Calculated properties

r²SCAN predicts that pyrite-type CdSe₂ (space group Pa3̄) has an aa component of the lattice thermal conductivity tensor at 300 K (BTE with r2SCAN force constants) of 1.55 W/m·K, a BTE-calculated b-direction phonon thermal conductivity κ_ph at 300 K in r2SCAN of 1.55 W/m·K, a lattice thermal conductivity κ_L in the c direction at 300 K from the phonon BTE with the r2SCAN functional of 1.55 W/m·K, a phonon mean free path at which the normalized cumulative κ_L reaches 0.5 (BTE with r2SCAN, T = 300 K) of 23.4 nm, a direction-averaged phonon thermal conductivity of the isotopically pure crystal at 300 K from the Boltzmann transport equation with r2SCAN of 1.56 W/m·K and a 4ph scattering rate Γ_4ph normalised by the total rate for heat-carrying modes at 300 K (BTE with r2SCAN force constants) of 11.1 %.
r²SCAN predicts that hexagonal Cs₂F₆GaNa has an aa component of the lattice thermal conductivity tensor at 300 K (BTE with r2SCAN force constants) of 1.24 W/m·K, a BTE-calculated b-direction phonon thermal conductivity κ_ph at 300 K in r2SCAN of 1.24 W/m·K, a lattice thermal conductivity κ_L in the c direction at 300 K from the phonon BTE with the r2SCAN functional of 1.12 W/m·K, a phonon mean free path at which the normalized cumulative κ_L reaches 0.5 (BTE with r2SCAN, T = 300 K) of 17.6 nm, a direction-averaged phonon thermal conductivity of the isotopically pure crystal at 300 K from the Boltzmann transport equation with r2SCAN of 1.20 W/m·K and a 4ph scattering rate Γ_4ph normalised by the total rate for heat-carrying modes at 300 K (BTE with r2SCAN force constants) of 12.0 %.
r2SCAN+rVV10 gives Cu2BeSiS4 (space group I-4) an aa component of the lattice thermal conductivity tensor at 300 K (BTE with r2SCAN force constants) of 8.50 W/m·K, a BTE-calculated b-direction phonon thermal conductivity κ_ph at 300 K in r2SCAN of 8.50 W/m·K, a lattice thermal conductivity κ_L in the c direction at 300 K from the phonon BTE with the r2SCAN functional of 8.45 W/m·K, a phonon mean free path at which the normalized cumulative κ_L reaches 0.5 (BTE with r2SCAN, T = 300 K) of 229.5 nm, a direction-averaged phonon thermal conductivity of the isotopically pure crystal at 300 K from the Boltzmann transport equation with r2SCAN of 8.53 W/m·K and a r2SCAN+rVV10 four-phonon scattering fraction for heat-carrying modes at 300 K of 12 %.
r²SCAN gives Rb₂S₃Si (space group C2/m) an aa component of the lattice thermal conductivity tensor at 300 K (BTE with r2SCAN force constants) of 0.60 W/m·K, a BTE-calculated b-direction phonon thermal conductivity κ_ph at 300 K in r2SCAN of 0.74 W/m·K, a lattice thermal conductivity κ_L in the c direction at 300 K from the phonon BTE with the r2SCAN functional of 0.53 W/m·K, a phonon mean free path at which the normalized cumulative κ_L reaches 0.5 (BTE with r2SCAN, T = 300 K) of 7.6 nm, a direction-averaged phonon thermal conductivity of the isotopically pure crystal at 300 K from the Boltzmann transport equation with r2SCAN of 0.64 W/m·K and a 4ph scattering rate Γ_4ph normalised by the total rate for heat-carrying modes at 300 K (BTE with r2SCAN force constants) of 25.2 %.
r2SCAN+rVV10 predicts that Cu₂MgSnTe₄ (space group I4̄2m) has an aa component of the lattice thermal conductivity tensor at 300 K (BTE with r2SCAN force constants) of 6.43 W/m·K, a BTE-calculated b-direction phonon thermal conductivity κ_ph at 300 K in r2SCAN of 6.43 W/m·K, a lattice thermal conductivity κ_L in the c direction at 300 K from the phonon BTE with the r2SCAN functional of 5.09 W/m·K, a phonon mean free path at which the normalized cumulative κ_L reaches 0.5 (BTE with r2SCAN, T = 300 K) of 105.6 nm, a direction-averaged phonon thermal conductivity of the isotopically pure crystal at 300 K from the Boltzmann transport equation with r2SCAN of 6.08 W/m·K and a 4ph scattering rate Γ_4ph normalised by the total rate for heat-carrying modes at 300 K (BTE with r2SCAN force constants) of 18.2 %.
r2SCAN+rVV10 gives BaBe2P2 (space group I4/mmm) an aa component of the lattice thermal conductivity tensor at 300 K (BTE with r2SCAN force constants) of 10.19 W/m·K, a BTE-calculated b-direction phonon thermal conductivity κ_ph at 300 K in r2SCAN of 10.19 W/m·K, a lattice thermal conductivity κ_L in the c direction at 300 K from the phonon BTE with the r2SCAN functional of 6.33 W/m·K, a phonon mean free path at which the normalized cumulative κ_L reaches 0.5 (BTE with r2SCAN, T = 300 K) of 11.2 nm, a direction-averaged phonon thermal conductivity of the isotopically pure crystal at 300 K from the Boltzmann transport equation with r2SCAN of 8.94 W/m·K and a 4ph scattering rate Γ_4ph normalised by the total rate for heat-carrying modes at 300 K (BTE with r2SCAN force constants) of 11.0 %.
r²SCAN predicts that AgGaSe₄Zn₂ (space group I4̄2m) has an aa component of the lattice thermal conductivity tensor at 300 K (BTE with r2SCAN force constants) of 3.22 W/m·K, a BTE-calculated b-direction phonon thermal conductivity κ_ph at 300 K in r2SCAN of 3.22 W/m·K, a lattice thermal conductivity κ_L in the c direction at 300 K from the phonon BTE with the r2SCAN functional of 3.09 W/m·K, a phonon mean free path at which the normalized cumulative κ_L reaches 0.5 (BTE with r2SCAN, T = 300 K) of 72.9 nm, a direction-averaged phonon thermal conductivity of the isotopically pure crystal at 300 K from the Boltzmann transport equation with r2SCAN of 3.22 W/m·K and a 4ph scattering rate Γ_4ph normalised by the total rate for heat-carrying modes at 300 K (BTE with r2SCAN force constants) of 19.8 %.
r²SCAN gives La3Cu3Sb4 (space group I-43d) an aa component of the lattice thermal conductivity tensor at 300 K (BTE with r2SCAN force constants) of 2.42 W/m·K, a BTE-calculated b-direction phonon thermal conductivity κ_ph at 300 K in r2SCAN of 2.42 W/m·K, a lattice thermal conductivity κ_L in the c direction at 300 K from the phonon BTE with the r2SCAN functional of 2.42 W/m·K, a phonon mean free path at which the normalized cumulative κ_L reaches 0.5 (BTE with r2SCAN, T = 300 K) of 19.8 nm, a 4ph scattering rate Γ_4ph normalised by the total rate for heat-carrying modes at 300 K (BTE with r2SCAN force constants) of 7.9 % and a lattice thermal conductivity along the most conductive direction at 300 K (BTE, r2SCAN) of 2.42 W/m·K. When it is measured, the thermal conductivity is 2.5 W/(m K) (300 K, less the electrons' part).
r2SCAN+rVV10 predicts that AlBCu₂S₄ (space group I4̄) has an aa component of the lattice thermal conductivity tensor at 300 K (BTE with r2SCAN force constants) of 7.31 W/m·K, a BTE-calculated b-direction phonon thermal conductivity κ_ph at 300 K in r2SCAN of 7.31 W/m·K, a lattice thermal conductivity κ_L in the c direction at 300 K from the phonon BTE with the r2SCAN functional of 8.37 W/m·K, a phonon mean free path at which the normalized cumulative κ_L reaches 0.5 (BTE with r2SCAN, T = 300 K) of 178.1 nm, a direction-averaged phonon thermal conductivity of the isotopically pure crystal at 300 K from the Boltzmann transport equation with r2SCAN of 7.73 W/m·K and a 4ph scattering rate Γ_4ph normalised by the total rate for heat-carrying modes at 300 K (BTE with r2SCAN force constants) of 9.3 %.
r²SCAN gives Hg2ZnS3 (space group Cmc21) an aa component of the lattice thermal conductivity tensor at 300 K (BTE with r2SCAN force constants) of 0.63 W/m·K, a BTE-calculated b-direction phonon thermal conductivity κ_ph at 300 K in r2SCAN of 0.66 W/m·K, a lattice thermal conductivity κ_L in the c direction at 300 K from the phonon BTE with the r2SCAN functional of 1.02 W/m·K, a phonon mean free path at which the normalized cumulative κ_L reaches 0.5 (BTE with r2SCAN, T = 300 K) of 31.4 nm, a direction-averaged phonon thermal conductivity of the isotopically pure crystal at 300 K from the Boltzmann transport equation with r2SCAN of 0.78 W/m·K and a 4ph scattering rate Γ_4ph normalised by the total rate for heat-carrying modes at 300 K (BTE with r2SCAN force constants) of 34.3 %.
r²SCAN predicts that Ba3AlAs3 (space group Cmce) has an aa component of the lattice thermal conductivity tensor at 300 K (BTE with r2SCAN force constants) of 0.98 W/m·K, a BTE-calculated b-direction phonon thermal conductivity κ_ph at 300 K in r2SCAN of 1.05 W/m·K, a lattice thermal conductivity κ_L in the c direction at 300 K from the phonon BTE with the r2SCAN functional of 1.10 W/m·K, a phonon mean free path at which the normalized cumulative κ_L reaches 0.5 (BTE with r2SCAN, T = 300 K) of 31.0 nm, a direction-averaged phonon thermal conductivity of the isotopically pure crystal at 300 K from the Boltzmann transport equation with r2SCAN of 1.04 W/m·K and a 4ph scattering rate Γ_4ph normalised by the total rate for heat-carrying modes at 300 K (BTE with r2SCAN force constants) of 5.5 %.
r²SCAN gives La3ScO6 (space group R-3) an aa component of the lattice thermal conductivity tensor at 300 K (BTE with r2SCAN force constants) of 5.57 W/m·K, a BTE-calculated b-direction phonon thermal conductivity κ_ph at 300 K in r2SCAN of 5.57 W/m·K, a lattice thermal conductivity κ_L in the c direction at 300 K from the phonon BTE with the r2SCAN functional of 4.90 W/m·K, a phonon mean free path at which the normalized cumulative κ_L reaches 0.5 (BTE with r2SCAN, T = 300 K) of 67.4 nm, a direction-averaged phonon thermal conductivity of the isotopically pure crystal at 300 K from the Boltzmann transport equation with r2SCAN of 5.35 W/m·K and a 4ph scattering rate Γ_4ph normalised by the total rate for heat-carrying modes at 300 K (BTE with r2SCAN force constants) of 3.0 %.
r²SCAN gives magnesium tetraboride (space group Pnma) an aa component of the lattice thermal conductivity tensor at 300 K (BTE with r2SCAN force constants) of 11.78 W/m·K, a BTE-calculated b-direction phonon thermal conductivity κ_ph at 300 K in r2SCAN of 17.07 W/m·K, a lattice thermal conductivity κ_L in the c direction at 300 K from the phonon BTE with the r2SCAN functional of 12.71 W/m·K, a phonon mean free path at which the normalized cumulative κ_L reaches 0.5 (BTE with r2SCAN, T = 300 K) of 25.5 nm, a direction-averaged phonon thermal conductivity of the isotopically pure crystal at 300 K from the Boltzmann transport equation with r2SCAN of 15.01 W/m·K and a 4ph scattering rate Γ_4ph normalised by the total rate for heat-carrying modes at 300 K (BTE with r2SCAN force constants) of 10.3 %.
r2SCAN+rVV10 predicts that PSb₃Sn₂Zn₂ (space group C2) has an aa component of the lattice thermal conductivity tensor at 300 K (BTE with r2SCAN force constants) of 10.18 W/m·K, a BTE-calculated b-direction phonon thermal conductivity κ_ph at 300 K in r2SCAN of 10.95 W/m·K, a lattice thermal conductivity κ_L in the c direction at 300 K from the phonon BTE with the r2SCAN functional of 10.40 W/m·K, a phonon mean free path at which the normalized cumulative κ_L reaches 0.5 (BTE with r2SCAN, T = 300 K) of 183.9 nm, a direction-averaged phonon thermal conductivity of the isotopically pure crystal at 300 K from the Boltzmann transport equation with r2SCAN of 10.83 W/m·K and a 4ph scattering rate Γ_4ph normalised by the total rate for heat-carrying modes at 300 K (BTE with r2SCAN force constants) of 12.5 %.
r²SCAN gives Ca₂CdO₃ (space group P3̄m1) an aa component of the lattice thermal conductivity tensor at 300 K (BTE with r2SCAN force constants) of 9.57 W/m·K, a BTE-calculated b-direction phonon thermal conductivity κ_ph at 300 K in r2SCAN of 9.57 W/m·K, a lattice thermal conductivity κ_L in the c direction at 300 K from the phonon BTE with the r2SCAN functional of 5.66 W/m·K, a phonon mean free path at which the normalized cumulative κ_L reaches 0.5 (BTE with r2SCAN, T = 300 K) of 14.4 nm, a direction-averaged phonon thermal conductivity of the isotopically pure crystal at 300 K from the Boltzmann transport equation with r2SCAN of 8.41 W/m·K and a 4ph scattering rate Γ_4ph normalised by the total rate for heat-carrying modes at 300 K (BTE with r2SCAN force constants) of 9.5 %.
r²SCAN gives AlInLi₂Te₄ (space group I4̄) an aa component of the lattice thermal conductivity tensor at 300 K (BTE with r2SCAN force constants) of 4.41 W/m·K, a BTE-calculated b-direction phonon thermal conductivity κ_ph at 300 K in r2SCAN of 4.41 W/m·K, a lattice thermal conductivity κ_L in the c direction at 300 K from the phonon BTE with the r2SCAN functional of 6.12 W/m·K, a phonon mean free path at which the normalized cumulative κ_L reaches 0.5 (BTE with r2SCAN, T = 300 K) of 118.3 nm, a direction-averaged phonon thermal conductivity of the isotopically pure crystal at 300 K from the Boltzmann transport equation with r2SCAN of 5.10 W/m·K and a 4ph scattering rate Γ_4ph normalised by the total rate for heat-carrying modes at 300 K (BTE with r2SCAN force constants) of 15.8 %.
r2SCAN+rVV10 gives cadmium telluride an aa component of the lattice thermal conductivity tensor at 300 K (BTE with r2SCAN force constants) of 5.60 W/m·K, a BTE-calculated b-direction phonon thermal conductivity κ_ph at 300 K in r2SCAN of 5.60 W/m·K, a lattice thermal conductivity κ_L in the c direction at 300 K from the phonon BTE with the r2SCAN functional of 5.60 W/m·K, a phonon mean free path at which the normalized cumulative κ_L reaches 0.5 (BTE with r2SCAN, T = 300 K) of 165.0 nm, a direction-averaged phonon thermal conductivity of the isotopically pure crystal at 300 K from the Boltzmann transport equation with r2SCAN of 5.74 W/m·K and a 4ph scattering rate Γ_4ph normalised by the total rate for heat-carrying modes at 300 K (BTE with r2SCAN force constants) of 35.0 %. As measured, it has a thermal conductivity of 5.85 W/(m K) (sphalerite, 300 K) and a thermal conductivity of 0.06 W/(cm K) (300 K).
r2SCAN+rVV10 predicts that chalcopyrite zinc tin phosphide has an aa component of the lattice thermal conductivity tensor at 300 K (BTE with r2SCAN force constants) of 40.19 W/m·K, a BTE-calculated b-direction phonon thermal conductivity κ_ph at 300 K in r2SCAN of 40.19 W/m·K, a lattice thermal conductivity κ_L in the c direction at 300 K from the phonon BTE with the r2SCAN functional of 41.42 W/m·K, a phonon mean free path at which the normalized cumulative κ_L reaches 0.5 (BTE with r2SCAN, T = 300 K) of 443.7 nm, a direction-averaged phonon thermal conductivity of the isotopically pure crystal at 300 K from the Boltzmann transport equation with r2SCAN of 46.81 W/m·K and a 4ph scattering rate Γ_4ph normalised by the total rate for heat-carrying modes at 300 K (BTE with r2SCAN force constants) of 15.7 %. In the lab, it shows a thermal conductivity of 4.2 W/(m K) (polycrystal, 300 K, flash thermal diffusivity).
r²SCAN gives dolomite-type barium titanium borate an aa component of the lattice thermal conductivity tensor at 300 K (BTE with r2SCAN force constants) of 3.31 W/m·K, a BTE-calculated b-direction phonon thermal conductivity κ_ph at 300 K in r2SCAN of 3.31 W/m·K, a lattice thermal conductivity κ_L in the c direction at 300 K from the phonon BTE with the r2SCAN functional of 0.95 W/m·K, a phonon mean free path at which the normalized cumulative κ_L reaches 0.5 (BTE with r2SCAN, T = 300 K) of 2.0 nm, a direction-averaged phonon thermal conductivity of the isotopically pure crystal at 300 K from the Boltzmann transport equation with r2SCAN of 2.55 W/m·K and a 4ph scattering rate Γ_4ph normalised by the total rate for heat-carrying modes at 300 K (BTE with r2SCAN force constants) of 23.8 %.
r²SCAN predicts that lead(IV) sulfide (space group Fd3̄m) has an aa component of the lattice thermal conductivity tensor at 300 K (BTE with r2SCAN force constants) of 2.93 W/m·K, a BTE-calculated b-direction phonon thermal conductivity κ_ph at 300 K in r2SCAN of 2.93 W/m·K, a lattice thermal conductivity κ_L in the c direction at 300 K from the phonon BTE with the r2SCAN functional of 2.93 W/m·K, a phonon mean free path at which the normalized cumulative κ_L reaches 0.5 (BTE with r2SCAN, T = 300 K) of 38.4 nm, a direction-averaged phonon thermal conductivity of the isotopically pure crystal at 300 K from the Boltzmann transport equation with r2SCAN of 2.93 W/m·K and a 4ph scattering rate Γ_4ph normalised by the total rate for heat-carrying modes at 300 K (BTE with r2SCAN force constants) of 7.5 %.
r²SCAN predicts that SiTeY₂ (space group R3̄m) (remark: without scattering by electrons; metallic, and in good metals electrons carry most of the heat; the lattice part leaves out scattering by electrons, so may be too high) has an aa component of the lattice thermal conductivity tensor at 300 K (BTE with r2SCAN force constants) of 12.68 W/m·K, a BTE-calculated b-direction phonon thermal conductivity κ_ph at 300 K in r2SCAN of 12.68 W/m·K, a lattice thermal conductivity κ_L in the c direction at 300 K from the phonon BTE with the r2SCAN functional of 13.55 W/m·K, a direction-averaged phonon thermal conductivity of the isotopically pure crystal at 300 K from the Boltzmann transport equation with r2SCAN of 13.73 W/m·K and a lattice thermal conductivity along the most conductive direction at 300 K (BTE, r2SCAN) of 13.55 W/m·K.
r²SCAN predicts that Ga₄HgSb₄Te (space group R3m) has an aa component of the lattice thermal conductivity tensor at 300 K (BTE with r2SCAN force constants) of 4.79 W/m·K, a BTE-calculated b-direction phonon thermal conductivity κ_ph at 300 K in r2SCAN of 4.79 W/m·K, a lattice thermal conductivity κ_L in the c direction at 300 K from the phonon BTE with the r2SCAN functional of 1.22 W/m·K, a phonon mean free path at which the normalized cumulative κ_L reaches 0.5 (BTE with r2SCAN, T = 300 K) of 29.3 nm, a direction-averaged phonon thermal conductivity of the isotopically pure crystal at 300 K from the Boltzmann transport equation with r2SCAN of 3.65 W/m·K and a 4ph scattering rate Γ_4ph normalised by the total rate for heat-carrying modes at 300 K (BTE with r2SCAN force constants) of 21.9 %.
r²SCAN predicts that triclinic bismuth niobate has an aa component of the lattice thermal conductivity tensor at 300 K (BTE with r2SCAN force constants) of 2.02 W/m·K, a BTE-calculated b-direction phonon thermal conductivity κ_ph at 300 K in r2SCAN of 1.93 W/m·K, a lattice thermal conductivity κ_L in the c direction at 300 K from the phonon BTE with the r2SCAN functional of 1.71 W/m·K, a phonon mean free path at which the normalized cumulative κ_L reaches 0.5 (BTE with r2SCAN, T = 300 K) of 13.9 nm, a direction-averaged phonon thermal conductivity of the isotopically pure crystal at 300 K from the Boltzmann transport equation with r2SCAN of 1.88 W/m·K and a 4ph scattering rate Γ_4ph normalised by the total rate for heat-carrying modes at 300 K (BTE with r2SCAN force constants) of 11.9 %.
r2SCAN+rVV10 predicts that chalcopyrite MgSnAs2 (space group I-42d) has an aa component of the lattice thermal conductivity tensor at 300 K (BTE with r2SCAN force constants) of 12.81 W/m·K, a BTE-calculated b-direction phonon thermal conductivity κ_ph at 300 K in r2SCAN of 12.81 W/m·K, a lattice thermal conductivity κ_L in the c direction at 300 K from the phonon BTE with the r2SCAN functional of 13.36 W/m·K, a phonon mean free path at which the normalized cumulative κ_L reaches 0.5 (BTE with r2SCAN, T = 300 K) of 271.6 nm, a direction-averaged phonon thermal conductivity of the isotopically pure crystal at 300 K from the Boltzmann transport equation with r2SCAN of 13.25 W/m·K and a 4ph scattering rate Γ_4ph normalised by the total rate for heat-carrying modes at 300 K (BTE with r2SCAN force constants) of 11.0 %.
r²SCAN gives As₃Mg₂PSn₂ (space group C2) an aa component of the lattice thermal conductivity tensor at 300 K (BTE with r2SCAN force constants) of 13.45 W/m·K, a BTE-calculated b-direction phonon thermal conductivity κ_ph at 300 K in r2SCAN of 12.23 W/m·K, a lattice thermal conductivity κ_L in the c direction at 300 K from the phonon BTE with the r2SCAN functional of 11.96 W/m·K, a phonon mean free path at which the normalized cumulative κ_L reaches 0.5 (BTE with r2SCAN, T = 300 K) of 214.2 nm, a direction-averaged phonon thermal conductivity of the isotopically pure crystal at 300 K from the Boltzmann transport equation with r2SCAN of 13.08 W/m·K and a 4ph scattering rate Γ_4ph normalised by the total rate for heat-carrying modes at 300 K (BTE with r2SCAN force constants) of 8.4 %.
r2SCAN+rVV10 gives Ga₄GeSb₂Te (space group I4̄2m) an aa component of the lattice thermal conductivity tensor at 300 K (BTE with r2SCAN force constants) of 14.02 W/m·K, a BTE-calculated b-direction phonon thermal conductivity κ_ph at 300 K in r2SCAN of 14.02 W/m·K, a lattice thermal conductivity κ_L in the c direction at 300 K from the phonon BTE with the r2SCAN functional of 12.33 W/m·K, a phonon mean free path at which the normalized cumulative κ_L reaches 0.5 (BTE with r2SCAN, T = 300 K) of 125.4 nm, a direction-averaged phonon thermal conductivity of the isotopically pure crystal at 300 K from the Boltzmann transport equation with r2SCAN of 13.75 W/m·K and a 4ph scattering rate Γ_4ph normalised by the total rate for heat-carrying modes at 300 K (BTE with r2SCAN force constants) of 11.0 %.
r²SCAN predicts that As₂CuGa₃Se₂ (space group P4̄m2) has an aa component of the lattice thermal conductivity tensor at 300 K (BTE with r2SCAN force constants) of 12.37 W/m·K, a BTE-calculated b-direction phonon thermal conductivity κ_ph at 300 K in r2SCAN of 12.37 W/m·K, a lattice thermal conductivity κ_L in the c direction at 300 K from the phonon BTE with the r2SCAN functional of 7.34 W/m·K, a phonon mean free path at which the normalized cumulative κ_L reaches 0.5 (BTE with r2SCAN, T = 300 K) of 143.1 nm, a direction-averaged phonon thermal conductivity of the isotopically pure crystal at 300 K from the Boltzmann transport equation with r2SCAN of 10.84 W/m·K and a 4ph scattering rate Γ_4ph normalised by the total rate for heat-carrying modes at 300 K (BTE with r2SCAN force constants) of 11.9 %.
r²SCAN gives calcium tellurate (space group Pbcn) an aa component of the lattice thermal conductivity tensor at 300 K (BTE with r2SCAN force constants) of 4.97 W/m·K, a BTE-calculated b-direction phonon thermal conductivity κ_ph at 300 K in r2SCAN of 4.24 W/m·K, a lattice thermal conductivity κ_L in the c direction at 300 K from the phonon BTE with the r2SCAN functional of 7.74 W/m·K, a phonon mean free path at which the normalized cumulative κ_L reaches 0.5 (BTE with r2SCAN, T = 300 K) of 53.3 nm, a direction-averaged phonon thermal conductivity of the isotopically pure crystal at 300 K from the Boltzmann transport equation with r2SCAN of 5.73 W/m·K and a 4ph scattering rate Γ_4ph normalised by the total rate for heat-carrying modes at 300 K (BTE with r2SCAN force constants) of 3.0 %.
r²SCAN predicts that Zn3N2 (space group Ia-3) has an aa component of the lattice thermal conductivity tensor at 300 K (BTE with r2SCAN force constants) of 2.93 W/m·K, a BTE-calculated b-direction phonon thermal conductivity κ_ph at 300 K in r2SCAN of 2.93 W/m·K, a lattice thermal conductivity κ_L in the c direction at 300 K from the phonon BTE with the r2SCAN functional of 2.93 W/m·K, a phonon mean free path at which the normalized cumulative κ_L reaches 0.5 (BTE with r2SCAN, T = 300 K) of 35.6 nm, a direction-averaged phonon thermal conductivity of the isotopically pure crystal at 300 K from the Boltzmann transport equation with r2SCAN of 2.96 W/m·K and a 4ph scattering rate Γ_4ph normalised by the total rate for heat-carrying modes at 300 K (BTE with r2SCAN force constants) of 9.0 %.
r2SCAN+rVV10 predicts that Ge₃SnTe₄ (space group R3m) has an aa component of the lattice thermal conductivity tensor at 300 K (BTE with r2SCAN force constants) of 2.51 W/m·K, a BTE-calculated b-direction phonon thermal conductivity κ_ph at 300 K in r2SCAN of 2.51 W/m·K, a lattice thermal conductivity κ_L in the c direction at 300 K from the phonon BTE with the r2SCAN functional of 2.03 W/m·K, a phonon mean free path at which the normalized cumulative κ_L reaches 0.5 (BTE with r2SCAN, T = 300 K) of 10.4 nm, a direction-averaged phonon thermal conductivity of the isotopically pure crystal at 300 K from the Boltzmann transport equation with r2SCAN of 2.38 W/m·K and a 4ph scattering rate Γ_4ph normalised by the total rate for heat-carrying modes at 300 K (BTE with r2SCAN force constants) of 14.0 %.
r2SCAN+rVV10 gives Al₂As₃In (space group Cc) an aa component of the lattice thermal conductivity tensor at 300 K (BTE with r2SCAN force constants) of 21.59 W/m·K, a BTE-calculated b-direction phonon thermal conductivity κ_ph at 300 K in r2SCAN of 18.62 W/m·K, a lattice thermal conductivity κ_L in the c direction at 300 K from the phonon BTE with the r2SCAN functional of 20.03 W/m·K, a phonon mean free path at which the normalized cumulative κ_L reaches 0.5 (BTE with r2SCAN, T = 300 K) of 352.4 nm, a direction-averaged phonon thermal conductivity of the isotopically pure crystal at 300 K from the Boltzmann transport equation with r2SCAN of 20.16 W/m·K and a 4ph scattering rate Γ_4ph normalised by the total rate for heat-carrying modes at 300 K (BTE with r2SCAN force constants) of 11.1 %.
r2SCAN+rVV10 predicts that SiSn₂Te₆ (space group C2/c) has an aa component of the lattice thermal conductivity tensor at 300 K (BTE with r2SCAN force constants) of 0.64 W/m·K, a BTE-calculated b-direction phonon thermal conductivity κ_ph at 300 K in r2SCAN of 0.45 W/m·K, a lattice thermal conductivity κ_L in the c direction at 300 K from the phonon BTE with the r2SCAN functional of 0.43 W/m·K, a phonon mean free path at which the normalized cumulative κ_L reaches 0.5 (BTE with r2SCAN, T = 300 K) of 17.7 nm, a direction-averaged phonon thermal conductivity of the isotopically pure crystal at 300 K from the Boltzmann transport equation with r2SCAN of 0.52 W/m·K and a 4ph scattering rate Γ_4ph normalised by the total rate for heat-carrying modes at 300 K (BTE with r2SCAN force constants) of 13.8 %.